Simulation summary

We ran DFT (PBEsol) on AcBr2I (Cmcm, no. 63) and found that its computed minimum direct band gap is 2.944 eV.
We ran DSH on the aluminum nitride AlN (F-43m, no. 216) (-3% (001) biaxial strain) and found that its computed minimum direct band gap is 6.446 eV. When AlN (F-43m) is measured, the smallest direct gap is 5.93 eV (film, spectroscopic ellipsometry).